Formula & Symmetry & Case & Functional & Remark & Formation energy [eV atom⁻¹] & measured \\
\hline
Si$_{2}$As$_{3}$PO$_{14}$ & P1 & - & GGA-PBEsol & - & -1.77 & - \\
CeLaTeI$_{2}$ & R3m & - & PBE+D3(BJ) & - & -1.58 & - \\
GeC2Si3N8 & Pm & - & SevenNet-l3i5 (machine-learned potential) & - & -0.21 & - \\
SnGeSe$_{3}$S & Pm & - & PBE+D3(BJ) & - & -0.29 & - \\
NiAs-type NiBi & - & - & PET-OMat-S (machine-learned potential) & - & -0.01 & formation enthalpy = -7.8 kJ/mol, or -0.0404 eV/atom \\
WNbVMoO$_{10}$ & Pmm2 & - & GGA-PBEsol & - & -2.27 & - \\
BeGeAs2 & P3m1 & - & GGA-PBEsol & - & -0.10 & - \\
V$_{2}$Mn & P-3m1 & - & DFT-LDA & doubtful: it includes the strain energy of another functional's geometry & -0.15 & - \\
TiGeO4 & Cmmm & - & DFT-LDA & doubtful: it includes the strain energy of another functional's geometry & -2.70 & - \\
ordered Ge$_{0.5}$Si$_{0.5}$O$_{2}$ & C222$_{1}$ & - & GGA-PBE & doubtful: it includes the strain energy of another functional's geometry & -2.08 & - \\
Na$_{2}$RuO$_{3}$ & C2/m & - & GGA-PBE & - & -1.34 & - \\
TaVN$_{2}$ & Imm2 & - & GGA-PBE & - & -1.36 & - \\
Ir$_{4}$Ni$_{2}$Pd$_{2}$Ge$_{3}$Si$_{5}$ & Pm & - & PET-OMat-S (machine-learned potential) & - & -0.51 & - \\
B2 CoAl & - & - & vdW-DF-cx & doubtful: it includes the strain energy of another functional's geometry & -0.62 & formation enthalpy = -110 kJ/mol \\
SnGeSi$_{2}$O$_{8}$ & P1 & - & SevenNet-0 (machine-learned potential) & - & -2.10 & - \\
TiSnS$_{4}$ & Cm & - & r2SCAN+rVV10 & doubtful: it includes the strain energy of another functional's geometry & -1.00 & - \\
TaNbN$_{2}$Br$_{2}$ & P3m1 & - & SevenNet-l3i5 (machine-learned potential) & doubtful: it includes the strain energy of another functional's geometry & -0.54 & - \\
HfTaTe$_{4}$ & P2/m & two-dimensional crystal, number of layers: 1 & r2SCAN+rVV10 & doubtful: it includes the strain energy of another functional's geometry & -0.56 & - \\
Zr3Al & Pm-3m & - & PET-OMAD-S (machine-learned potential) & - & -0.32 & - \\
Hf$_{2}$ZrSe$_{3}$Te$_{3}$ & Cm & two-dimensional crystal, number of layers: 1 & MACE-MPA-0 (machine-learned potential) & doubtful: it includes the strain energy of another functional's geometry & -1.10 & - \\
Ba$_{3}$GeO$_{5}$ & I4/mcm & - & GGA-PBE & doubtful: it includes the strain energy of another functional's geometry & -2.42 & - \\
tetragonal SrTiO$_{3}$ & - & - & GGA-PBE & - & -3.16 & SrTiO3 (perovskite, Pm-3m): formation enthalpy = -1653 kJ/mol (galvanic cell measurements) \\
TaAs$_{2}$ & C2/m & - & GGA-PBE & doubtful: it includes the strain energy of another functional's geometry & -0.46 & - \\
K$_{2}$Ag$_{4}$S$_{3}$ & C2/m & - & PET-OMAD-S (machine-learned potential) & - & -0.50 & - \\
GaAlP2 & Pmc21 & - & r²SCAN & doubtful: it includes the strain energy of another functional's geometry & -0.62 & - \\
InGaTeSe & P2/m & - & DFT-LDA & doubtful: it includes the strain energy of another functional's geometry & -0.29 & - \\
Sn3SiGe2 & Imm2 & - & GGA-PBEsol & - & 0.10 & - \\
K$_{2}$SeS$_{2}$ & Cmc2$_{1}$ & - & GGA-PBEsol & - & -0.83 & - \\
TiTaAl$_{2}$ & Pmmm & - & GGA-PBE & doubtful: it includes the strain energy of another functional's geometry & -0.32 & - \\
Rb2HfI3Cl3 & Fmm2 & - & SevenNet-0 (machine-learned potential) & - & -1.72 & - \\
InAlGaN$_{3}$ & Cm & - & GGA-PBEsol & doubtful: it includes the strain energy of another functional's geometry & -0.61 & - \\
BiSb3Te6 & Cm & sheet, 1 layer & PBE+D3(BJ) & - & 0.11 & - \\